{"formula": "O₈PSc₂V", "sg": "I4̄m2", "case": "pressure: 6 GPa", "xc": "HSE06", "calculated smallest direct gap [eV]": 4.584, "measured": "ScV0.5P0.5O4 (alloy, I41/amd) at ambient pressure: band gap 3.46 eV (295 K, diffuse reflectance)"}
{"formula": "CAl4Cl6O", "sg": "R3m", "case": "at 0.5 GPa", "xc": "HSE06+D3", "calculated smallest direct gap [eV]": 3.373}
{"formula": "Mg2ZrTiO6", "sg": "R3", "case": "+2% biaxial strain in the (11-20) plane", "xc": "GLLB-SC", "calculated smallest direct gap [eV]": 6.035}
{"formula": "Cd5PbS5Te", "sg": "P3m1", "xc": "WC", "remark": "doubtful: the gap is so narrow that the bands may be crossed or inverted", "calculated smallest direct gap [eV]": 0.108}
{"formula": "Ag2HfS2Se", "sg": "C2/m", "xc": "HSE06", "calculated smallest direct gap [eV]": 2.139}
{"formula": "BaBiNaZn", "sg": "F4̄3m", "xc": "LDA", "calculated smallest direct gap [eV]": 0.680}
{"formula": "RaSb2O6", "sg": "P-31m", "case": "-1.5% biaxial strain in the (0001) plane", "xc": "HSE06", "calculated smallest direct gap [eV]": 5.035, "energy relative to the unstrained cell [meV/atom]": 6.458, "mean in-plane stress, positive in tension [GPa]": -4.125}
{"formula": "BaLaNbO₆Zn", "sg": "P1", "xc": "HSE06", "calculated smallest direct gap [eV]": 4.894}
{"formula": "GeHfO₆Sc₂", "sg": "P6̄m2", "case": "keeping the CdSc₂HfO₆ lattice", "xc": "HSE06", "remark": "doubtful", "calculated smallest direct gap [eV]": 0.571}
{"formula": "Br₆CsPb₂Rb", "sg": "P4/mmm", "case": "+2.4% [110]/[001] shear strain", "xc": "HSE06", "calculated smallest direct gap [eV]": 2.277, "energy relative to the unstrained cell [meV/atom]": 0.313, "shear stress [GPa]": 0.100}
{"formula": "C18H4I4N4S4", "sg": "P-1", "case": "at 2 GPa", "xc": "r2SCAN+rVV10", "calculated smallest direct gap [eV]": 1.409}
{"formula": "C₈H₂₀AuF₆N₄P", "sg": "C2/m", "case": "pressure: 4 GPa", "xc": "HSE06+D3", "remark": "doubtful: the k-points may have missed a band edge, or a crossing of bands", "calculated smallest direct gap [eV]": 4.830}